Simulation summary

EAM (force field) predicts that CoNi2Fe3 (P3m1) has a lowest optical phonon frequency at Γ (imaginary shown as negative) of 124.9 cm^-1. PBEsol predicts that CoGe3Ni2Si3 (No. 119) (lattice fixed to that of CoPd3Ni2Si3) has a calculated energy band gap of 0.00 eV. PET-OMAD-S (machine-learned potential) gives CsNaSe (No. 129) a cell volume per atom of 32.6 Å³ per atom. Experiment gives it a volume of 33.56 Å³/atom (diffraction). GFN1-xTB (tight binding) predicts that NbRu3O8 (No. 65) has a lowest optical phonon frequency at Γ (imaginary shown as negative) of -118.4 cm^-1. PBEsol predicts that chalcopyrite zinc silicon phosphide (lattice fixed to that of ZnGeP2) has an average nearest-neighbor distance of 2.315 Å and a mean bond length between the Si site and its 4 nearest neighbours of 2.290 Å. MACE-MPA-0 (machine-learned potential) predicts that Ta7Co6 (No. 166) has a cell volume per atom of 14.4 Å³ per atom. rev-vdW-DF2 predicts that BNbO4 (No. 65) has an E_form of -2.08 eV/atom. r²SCAN gives Ag3Ni3Sn2 (No. 187) a crystal density of 9.752 g/cm3, an average nearest-neighbor distance of 2.709 Å, a length of lattice vector a of 5.713 Å, a unit cell dimension c of 4.439 Å and a mean bond length between the Ni site and its 12 nearest neighbours of 2.806 Å. PET-OMat-S (machine-learned potential) gives GdScIr4 (No. 216) a cell volume per atom of 17.6 Å³ per atom. r²SCAN predicts that Cd4SSeTe2 (No. 6) (remark: doubtful: it includes the strain energy of another functional's geometry) has an E_form of -0.63 eV/atom. LDA gives AlVO2Se2 (No. 187) a net spin moment of 0.06 μB per atom. PBE gives lutetium nickel borocarbide (LuNi2B2C) (No. 139) a mean density of states in a window of roughly ±0.2 eV centred on EF of 0.505 states/eV per atom. PBEsol predicts that SnSi3 (P-3m1) has a length of lattice vector a of 4.014 Å, a unit cell dimension c of 13.35 Å, a crystal density of 3.619 g/cm3 and an average nearest-neighbor distance of 2.416 Å. PBEsol predicts that HfSi2N4 (No. 11) (lattice fixed to that of GeSi2N4) has a directionally averaged hole effective mass (harmonic mean) of 1.509 mₑ. LDA gives cesium tellurium iodide (Cs2TeI6) (No. 225) (shear strain of +1.2% between the [110] and [001] directions) a calculated smallest direct gap of 1.384 eV. r²SCAN gives NiS (Fm-3m) a cell volume per atom of 13.0 Å³ per atom. Measurements on NiS (R3m) find a volume of 14.02 Å³/atom (diffraction).